{"formula": "PdSb2F14(001) surface", "sg": "No. 2", "xc": "r2SCAN+rVV10", "IE (semilocal DFT) [eV]": 9.69, "semilocal EA [eV]": 9.09}
{"formula": "Ga2TeSe", "sg": "No. 164", "xc": "vdW-DF-cx", "V/N [Å^3/atom]": 27.3}
{"formula": "Ba3Sb2O3", "sg": "No. 148", "xc": "hybrid DFT (HSE06)", "computed E_gap [eV]": 1.33}
{"formula": "full-Heusler BiPd2Y", "xc": "DFT (r2SCAN)", "ΔHf [eV per atom]": -0.76}
{"formula": "CuScO2, doped with 10^17.41 cm⁻³ Mg, grown at 490 °C with anion share 0.42 and copper share 0 and 10^0 bar of hydrogen, annealed at 490 °C", "xc": "VASP (PBEsol)", "remark": "hydrogen from H2 or its compound with the anion, whichever gives it the lower chemical potential", "acceptor energy level [eV]": 0.256}
{"formula": "H in Cu with 2000 ppm Y at 300 °C", "xc": "DFT (PBE)", "migration barrier [eV]": 0.355, "trap binding energy (EB) [eV]": 0.215}
{"formula": "Be2Pt2Ir3Ni2(001) surface", "sg": "No. 139", "xc": "DFT (PBE)", "work function [eV]": 5.49}
{"formula": "CrB-type VB", "xc": "r2SCAN+rVV10", "V/N [Å^3/atom]": 8.9, "observed": "volume = 9.43 Å³/atom (diffraction)"}
{"formula": "HgBaO2", "sg": "No. 166", "xc": "DFT (r2SCAN)", "V/N [Å^3/atom]": 23.8, "observed": "HgBaO2 (P6322): volume = 20.59 Å³/atom (diffraction)"}
{"formula": "surface made up of H2N–Si–NH–Si–H dimers", "xc": "DFT (PBE)", "strain and steric energy penalty [eV per dimer]": 0.04, "ionization energy [eV]": 3.94}
{"formula": "SiO2: α-quartz with 1 N and 3 H added, in charge state +1, structure a430e7", "xc": "Our DFT code (PBEsol)", "ΔE vs. initial structure [eV]": -6.30}
{"formula": "rhombohedral Mo6EuS8", "xc": "DFT (r2SCAN)", "ΔHf [eV per atom]": -1.06}
{"formula": "CdI", "sg": "P-3m1", "xc": "hybrid DFT (HSE06)", "computed minimum vertical gap between the valence and conduction bands [eV]": 2.55}
{"formula": "HfO2: monoclinic HfO2 with 2 C and 2 F added, and 2 O removed, structure cd0741", "xc": "Our DFT code (PBEsol)", "ΔE vs. initial structure [eV]": -1.07}
{"formula": "PtBa3O", "sg": "No. 156", "xc": "r2SCAN+rVV10", "density [g/cm^3]": 6.06, "crystal binding energy relative to isolated atoms [eV per atom]": 4.53, "DOS(EF) [per eV per atom]": 0.298}
{"formula": "Hf3P2", "sg": "No. 62", "xc": "DFT (r2SCAN)", "density [g/cm^3]": 11.08, "decomposition energy ΔEd (compound minus competing phases) [meV/atom]": -25, "crystal binding energy relative to isolated atoms [eV per atom]": 6.43, "DOS(EF) [per eV per atom]": 0.41, "observed": "density = 11.1 g/cm³ (X-ray)"}
{"formula": "UReO6", "sg": "Pnma", "xc": "DFT (r2SCAN)", "largest site-resolved magnetic moment [μB]": 0.80, "magnetization [T]": 0.00, "energy by which FM order is favored over the best competing order [meV per magnetic atom]": -1}
{"formula": "RbOH", "sg": "Pnma", "xc": "DFT (r2SCAN)", "ΔHf [eV per atom]": -1.38, "observed": "RbOH (P21/m): formation enthalpy = -418.8 kJ/mol, or -1.447 eV/atom (single crystal, 298 K)"}
{"formula": "Os(0001) with a lattice strain of +0.5% (230 °C, 10000 Pa)", "xc": "VASP (RPBE)", "remark": "counted from water less hydrogen", "ΔE_O [eV]": 0.04}
{"formula": "Pd4Tb8CaBa3O20", "sg": "No. 43", "xc": "DFT (r2SCAN)", "remark": "4f moments left out", "magnetization M [μB per atom]": 0.00}
{"formula": "WLi2O4", "sg": "No. 122", "xc": "DFT (r2SCAN)", "V/N [Å^3/atom]": 12.5, "observed": "WLi2O4 (C2/c): volume = 10.36 Å³/atom (diffraction)"}
{"formula": "Os3ReZrCe", "sg": "No. 164", "xc": "DFT (PBE)", "V/N [Å^3/atom]": 17.9}
{"formula": "Cu2Ba3Li3P2", "sg": "No. 160", "xc": "DFT (r2SCAN)", "computed E_gap [eV]": 0.00}
{"formula": "Si: the Si(001) surface with 4 Ge added, structure f9ba50", "xc": "DFT (r2SCAN)", "ΔE vs. initial structure [eV]": -3.08}
{"formula": "BaNa2CsH5", "sg": "No. 5", "xc": "hybrid DFT (HSE06)", "computed minimum vertical gap between the valence and conduction bands [eV]": 4.21}
{"formula": "KMoO6P", "sg": "No. 70", "xc": "DFT (r2SCAN)", "self-trapping energy of the electron polaron [eV]": 0.87, "self-trapped electron level depth [eV]": 1.93, "E_CBM − E_level for an electron self-trapped on molybdenum [eV]": 1.93}
{"formula": "ScLiCs2Br6", "sg": "No. 166", "case": "ion: Bi3+", "xc": "r2SCAN with spin-orbit coupling, ΔSCF scaled to measurement", "A-band excitation energy of Bi(III) [eV]": 3.26}
{"formula": "CsRh2Si2", "sg": "I4/mmm", "case": "(001) surface, another cut", "xc": "DFT (PBE)", "surface energy γ [J/m²]": 0.46}
{"formula": "Ba2RhIr3", "sg": "R-3m", "xc": "DFT (r2SCAN)", "density [g/cm^3]": 13.00, "crystal binding energy relative to isolated atoms [eV per atom]": 5.28, "DOS(EF) [per eV per atom]": 0.96}
{"formula": "Zn2Ga2S5", "sg": "P-4", "case": "P on S's site", "xc": "r2SCAN+rVV10, against HSE06's band edges", "donor level below the CBM [eV]": 3.34, "dopant's acceptor transition level relative to the VBM [eV]": 0.44, "min(ET − EV, EC − ET) for the deepest defect level [eV]": 0.44}
{"formula": "K2SiAs2", "sg": "No. 72", "case": "Ge dopant on an As site (Ge_As)", "xc": "the study of a defect (r2SCAN+rVV10, against HSE06's band edges, with one trapped carrier's self-interaction removed)", "E_form (mid-gap Fermi level, growth conditions favoring the defect) [eV]": 0.59}
{"formula": "Ga3CuS5", "sg": "No. 5", "xc": "DFT (r2SCAN)", "density [g/cm^3]": 3.92, "decomposition energy ΔEd (compound minus competing phases) [meV/atom]": -4, "crystal binding energy relative to isolated atoms [eV per atom]": 3.79}